Computed values

We ran r²SCAN on RbCoF₆ (space group R-3m) (in the RbIrF₆ lattice) and found that its total magnetic moment per atom is 0.2 μB per atom.
When Ir₇Cu (space group Fm-3m) (in the Pt₇Cu lattice) is calculated with LAK (remark: doubtful), the DOS within ~0.2 eV of E_F is 1.468 states/eV per atom.
When VTl₂F₄ (space group I4/mmm) (+2.4% isotropic strain within the (001) plane) is calculated with HISS, the maximum local spin moment is 2.441 Bohr magnetons, the ΔE vs. the undeformed cell is 6.088 meV/atom and the average of the two in-plane principal stresses (tension taken as positive) is 2.208 GPa.
We ran HISS on Pb₂CdSnTe₄ (space group R3m) ([0001] axis strained by +2%, remaining dimensions unchanged) and found that its theoretical bandgap energy is 0.8 eV.
We ran GGA-PBEsol on Ga₄B₂PSb₅ (space group P3m1) and found that its atomic volume is 23 Å³ per atom.
We ran HLE17 on NaSnP (space group R3m) and found that its theoretical direct gap E_g,dir is 1.584 eV.
We ran HSE on NbW₂Mo₉ (space group Immm) (-1.5% isotropic strain within the (010) plane) and found that its atomic volume is 15 Å³ per atom.
We ran GGA-PBEsol on TeSnO₄ (space group P2₁3) and found that its atomic volume is 17 Å³ per atom.
When Ba₂RuZnO₆ (space group Fm-3m) ([111] axis strained by +2%, remaining dimensions unchanged) is calculated with HSE (remark: not the ground state; doubtful: the run may have ended in a false, metastable or unconverged electronic or spin state), the theoretical bandgap energy is 0.0 eV.
When B7P2As3Sb2 (space group R3m) is calculated with PET-OMAD-S+D3(BJ) (machine-learned potential), the B_0 is 135 GPa.
We ran HISS on AuTe2S (space group Cm) and found that its theoretical bandgap energy is 0.0 eV.
We ran GGA-PBEsol on Sr₃Lu₂Ag₂O₅Se₂ (space group I4/mmm) and found that its CBM effective mass is 0.25 mₑ.
As measured, WP (Pnma) has a volume of 14.39 Å³/atom (diffraction). When WP (space group P-6m2) is calculated with r2SCAN-L, the atomic volume is 15 Å³ per atom.
We ran GGA-PBEsol on Co7In (space group Fm-3m) and found that its ΔH_f is 0.2 eV atom⁻¹.
We ran GGA-PBEsol on Cs₂NaInH₆ (space group Fm-3m) and found that its ΔH_f is -0.2 eV atom⁻¹.
When Ge₅Si (space group I-4m2) (+1.6% isotropic strain within the (001) plane) is calculated with SOGGA, the ΔE vs. the undeformed cell is 4.373 meV/atom and the average of the two in-plane principal stresses (tension taken as positive) is 2.049 GPa.
When In₂O₃ (space group C2/m) is calculated with r²SCAN, the lowest zone-center optical phonon frequency (negative if imaginary) is 67.14 1/cm.
We ran GGA-PBEsol on Cs₅F₄Cl (space group C2/m) and found that its atomic volume is 29 Å³ per atom.
When Na4BaSb2 (space group R-3m) is calculated with DD-RSH-CAM, the theoretical direct gap E_g,dir is 1.296 eV.
We ran GGA-PBEsol on HfIrCuAl (space group Imm2) and found that its DOS within ~0.4 eV of E_F is 0.556 states/eV per atom.
When CsRbAu₂O₄ (space group Amm2) (at p = 3 GPa) is calculated with HSE, the lattice parameter along the a axis is 5.986 Å, the unit cell dimension b is 4.358 Å, the c-axis length is 12.69 Å, the ρ is 6.785 g cm⁻³, the ⟨d_NN⟩ is 2.201 Å and the minimum distance from Cs to its nearest neighbors is 2.845 Å.
When La₆As₂SbBi₃ (space group C2/m) is calculated with r²SCAN, the atomic volume is 34 Å³ per atom.
We ran MACE-MPA-0+D3(BJ) (machine-learned potential) on Na₂N₂C₂SO (space group Pm) and found that its ΔH_f is -0.7 eV atom⁻¹.
We ran rVV10 on InGa₃Se₄I₄ (space group P1) and found that its harmonic mean of the directional hole effective masses is 0.431 mₑ, its Hill shear modulus is 8.22 GPa, its Hill Young's modulus E_H is 21.42 GPa, its ω_max(Γ) of the simulation cell is 250.5 1/cm, its ΔH_mix relative to GaSeI (C2/m) and InSeI (C2/m) is 4.454 meV/atom and its Poisson's ratio (Voigt–Reuss–Hill average) is 0.302.
Measurements on HfSiO4 (I41/amd) find a volume of 10.73 Å³/atom (diffraction). When HfSiO₄ (space group P6₃mc) is calculated with PBEsol+U, the atomic volume is 23 Å³ per atom.
When BaCu2Si (space group Pmmn) is calculated with GGA-PBEsol, the DOS within ~0.2 eV of E_F is 0.395 states/eV per atom, the Hill shear modulus is 26.09 GPa, the Hill Young's modulus E_H is 68.65 GPa, the Poisson's ratio (Voigt–Reuss–Hill average) is 0.316, the polycrystalline longitudinal sound velocity is 4.038 km/s and the shear sound speed (polycrystalline) is 2.095 km/s.
When CaMg2P2O8 (space group R-3) is calculated with r²SCAN, the ρ is 3.343 g cm⁻³, the ⟨d_NN⟩ is 1.709 Å, the lattice parameter along the a axis is 4.809 Å, the c-axis length is 20.73 Å and the average distance from the Ca site to its 12 nearest neighbors is 2.780 Å.
When SnGe₂Si₅ (space group I-42m) is calculated with r²SCAN, the ΔH_f is 0.1 eV atom⁻¹.
We ran GGA-PBEsol on CaMg3AsSe2Cl (space group Immm) and found that its B_0 is 51 GPa.
When Zr₂HfN (space group Immm) is calculated with r²SCAN, the atomic volume is 18 Å³ per atom.
When TiHf₂B₆ (space group P6/mmm) is calculated with HSE (remark: doubtful: it includes the strain energy of another functional's geometry), the ΔH_f is -1.1 eV atom⁻¹.
When LaAl3 (P63/mmc) is measured, the density is 4.12 g/cm³ (X-ray density). We ran r²SCAN on LaAl₃ (space group R-3m) and found that its ρ is 4.099 g cm⁻³, its ⟨d_NN⟩ is 2.849 Å, its lattice parameter along the a axis is 6.633 Å, its c-axis length is 21.03 Å and its average distance from the La site to its 12 nearest neighbors is 3.266 Å.